{"compound": "tin(IV) fluoride", "space_group": "C2/c, monoclinic", "method": "DFT-PBE", "calculated band gap [eV]": 4.10}
{"compound": "mercurous nitrate", "space_group": "P-1, triclinic", "method": "r²SCAN+rVV10", "calculated band gap [eV]": 2.90}
{"compound": "TcSr2NaO6", "space_group": "P2_1/c, monoclinic", "method": "GW (G0W0@r²SCAN)", "calculated band gap [eV]": 3.02}
{"compound": "Fe4F13", "space_group": "C2, monoclinic", "method": "r²SCAN+U", "calculated band gap [eV]": 1.96}
{"compound": "Ta2O3Cl4", "space_group": "C2/m", "method": "hybrid DFT (HSE06)", "calculated band gap [eV]": 4.27}
{"compound": "Cr2Se2BrCl", "space_group": "Pmm2, orthorhombic", "method": "r²SCAN+rVV10", "calculated band gap [eV]": 0.55}
{"compound": "CuNaTe", "space_group": "P4/nmm, tetragonal", "method": "HSE06 with spin-orbit coupling", "calculated band gap [eV]": 1.52}
{"compound": "TaEuCa2O6", "space_group": "R-3, rhombohedral", "method": "DFT (r2SCAN)", "calculated band gap [eV]": 0.72}
{"compound": "TlAuS2", "space_group": "C2/c", "method": "r²SCAN+rVV10", "calculated band gap [eV]": 0.90}
{"compound": "InAuO2", "space_group": "P6_3/mmc, hexagonal", "method": "r²SCAN+rVV10", "calculated band gap [eV]": 0.27}
{"compound": "CsNi2Se3", "space_group": "R-3m", "method": "hybrid DFT (HSE06)", "calculated band gap [eV]": 1.01}
{"compound": "MgRu", "space_group": "Pm-3m", "method": "DFT-PBE", "calculated band gap [eV]": 0.00}
{"compound": "rock salt manganese(II) oxide", "space_group": "Fm-3m, cubic", "method": "hybrid DFT (HSE06)", "calculated band gap [eV]": 2.94, "observed": "band gap = 3.6 eV (manganosite)"}
{"compound": "vacancy-ordered double perovskite Cs2TeBr6", "space_group": "Fm-3m", "method": "DFT-PBE", "calculated band gap [eV]": 2.16, "observed": "optical gap = 2.68 eV (powder, UV-visible absorption)"}
{"compound": "ThLu2O4F2", "space_group": "P-3m1, trigonal", "method": "DFT (r2SCAN)", "calculated band gap [eV]": 5.31}
{"compound": "Cr2OCl2", "space_group": "C2/m, monoclinic", "method": "r²SCAN+rVV10", "calculated band gap [eV]": 1.62}